{"formula": "LaY2LuO6", "sg": "Cm", "case": "+0.75% biaxial strain in the (100) plane", "xc": "DFT-PBE", "longest O–X distance (X = first-shell neighbor) [Å]": 2.556, "ε_⊥ (normal to the (100) plane) [%]": -0.811}
{"formula": "ordered Ta0.5Nb0.5Co3", "sg": "P4/mmm", "xc": "MACE-MPA-0 (machine-learned potential)", "wavenumber of the lowest-lying optical phonon at the Brillouin zone centre (negative if imaginary) [cm⁻¹]": 121.1}
{"formula": "ordered Zr0.5Ti0.5O2", "sg": "Cm", "xc": "PET-MAD-S 1.6 (machine-learned potential)", "atomic volume [Å3/atom]": 13}
{"formula": "TaNb2VO10", "sg": "Amm2", "case": "+2% biaxial strain in the (100) plane", "xc": "DFT-PBEsol", "a-axis length [Å]": 7.001, "lattice parameter b [Å]": 7.168, "c lattice constant [Å]": 9.441, "theoretical density [g/cc]": 4.050, "⟨d_NN⟩ [Å]": 1.818, "shortest O–X distance (X in the first shell) [Å]": 1.717}
{"formula": "Cd5ZnS3Se3", "sg": "P3m1", "xc": "DFT-r2SCAN", "hole effective mass (harmonic mean over directions) [mₑ]": 0.372}
{"formula": "HgMg2SeTe2", "sg": "P3m1", "case": "-1.2% biaxial strain in the (0001) plane", "xc": "PW91", "calculated min. direct gap [eV]": 0.433}
{"formula": "LiV2OF7", "sg": "Cm", "xc": "PBE+U", "largest local magnetic moment (spin contribution) [μB]": 1.030}
{"formula": "TaMoC2", "sg": "C2/m", "xc": "revPBE+SOC", "remark": "doubtful", "density of electronic states g(E) within roughly 0.4 eV on either side of the Fermi level [states/eV per atom]": 0.441}
{"formula": "ZrSiC2", "sg": "P3m1", "xc": "SevenNet-0 (machine-learned potential)", "bulk modulus K [GPa]": 191}
{"formula": "LuAuGe", "sg": "P63mc", "case": "+1% uniaxial strain along [0001], other dimensions held", "xc": "optB88-vdW", "remark": "doubtful", "density of electronic states g(E) within roughly 0.2 eV on either side of the Fermi level [states/eV per atom]": 0.152}
{"formula": "TiSnS4", "sg": "Imma", "case": "+1.8% shear strain between [010] and [001]", "xc": "DFT-PBEsol", "ΔE vs. the undeformed cell [meV/atom]": 0.708, "shear component of the stress tensor [GPa]": 0.596}
{"formula": "TaInS2", "sg": "P-6m2", "xc": "PW91", "E_f [eV atom⁻¹]": -1.0}
{"formula": "MoCr2Si6", "sg": "C222", "case": "+0.5% biaxial strain in the (001) plane", "xc": "DFT-PBE", "remark": "doubtful: the gap is so narrow that the bands may be inverted", "hole effective mass (harmonic mean over directions) [mₑ]": 0.744}
{"formula": "Zr4SSe6Te", "sg": "P3m1", "xc": "PBEsol+SOC", "density of electronic states g(E) within roughly 0.4 eV on either side of the Fermi level [states/eV per atom]": 0.197}
{"formula": "L12 Cu3Ag", "sg": "Pm-3m", "case": "-2% biaxial strain in the (001) plane", "xc": "AM05", "wavenumber of the lowest-lying optical phonon at the Brillouin zone centre (negative if imaginary) [cm⁻¹]": 143.2}
{"formula": "GeSc2Se2Te2", "sg": "I-4m2", "xc": "DFT-r2SCAN", "hole effective mass (harmonic mean over directions) [mₑ]": 0.408}
{"formula": "monoclinic WO3", "sg": "P21/c", "case": "-1.6% biaxial strain in the (001) plane", "xc": "DFT-PBE", "hole effective mass (harmonic mean over directions) [mₑ]": 1.804}
{"formula": "PtSiCSn", "sg": "P3m1", "case": "at 6 GPa", "xc": "r2SCAN+SOC", "density of electronic states g(E) within roughly 0.2 eV on either side of the Fermi level [states/eV per atom]": 0.284}
{"formula": "Ba2CrSeO6", "sg": "Fm-3m", "xc": "PBE+U", "magnetic moment per atom [Bohr magnetons per atom]": 0.4}
{"formula": "SnSSe", "case": "freestanding sheet", "xc": "LDA (VWN)", "hole effective mass (harmonic mean over directions) [mₑ]": 0.337}
{"formula": "ordered Hg0.5Mg0.5Te", "sg": "P63mc", "xc": "DFT-PBE", "calculated min. direct gap [eV]": 0.223}
{"formula": "ordered Si0.5Sn0.5", "sg": "Pmma", "xc": "DFT (LDA)", "atomic volume [Å3/atom]": 26}
{"formula": "Sr3SiSe", "sg": "P3m1", "case": "at 2 GPa", "xc": "PBE+D3(BJ)", "hole effective mass (harmonic mean over directions) [mₑ]": 0.394}
{"formula": "Sb2RuAlO6", "sg": "C2/m", "case": "at 3 GPa", "xc": "DFT-PBEsol", "a-axis length [Å]": 5.738, "lattice parameter b [Å]": 5.283, "c lattice constant [Å]": 7.538, "theoretical density [g/cc]": 6.805, "⟨d_NN⟩ [Å]": 1.931, "shortest Al–X distance (X in the first shell) [Å]": 1.819}
{"formula": "gamma-Ni", "xc": "DFT-PBE", "atomic volume [Å3/atom]": 11, "experiment": "volume = 10.94 Å³/atom (293 K, diffraction)"}
{"formula": "ScAl2P3", "sg": "P-6m2", "xc": "MACE-MPA-0 (machine-learned potential)", "atomic volume [Å3/atom]": 17}
{"formula": "VMo3S8", "sg": "P-6m2", "xc": "PBE+D3(BJ)", "remark": "doubtful", "E_f [eV atom⁻¹]": -1.0}
{"formula": "ZnTiAg2", "sg": "Fm-3m", "xc": "WC", "density of electronic states g(E) within roughly 0.2 eV on either side of the Fermi level [states/eV per atom]": 0.492, "mean Fermi velocity ⟨v_F⟩ [10⁵ m/s]": 4.163}
{"formula": "ordered HfS1.25Te0.75", "sg": "Pm", "case": "+3% uniaxial strain along [010], other dimensions held", "xc": "PBE+D3(BJ)", "remark": "doubtful", "density of electronic states g(E) within roughly 0.4 eV on either side of the Fermi level [states/eV per atom]": 0.108}
{"formula": "Hf3N4", "sg": "I-43d", "xc": "DFT-r2SCAN", "atomic volume [Å3/atom]": 15}
{"formula": "Mg14VGa", "sg": "Amm2", "xc": "PW91", "density of electronic states g(E) within roughly 0.4 eV on either side of the Fermi level [states/eV per atom]": 0.474, "spin polarisation near the Fermi level [%]": 8.67, "largest local magnetic moment (spin contribution) [μB]": 2.861}
{"formula": "Sc2O3", "sg": "P-3m1", "xc": "DFT-r2SCAN", "remark": "doubtful: it includes the strain energy of another functional's geometry", "energy relative to the R-3c phase [meV/atom]": 91.81}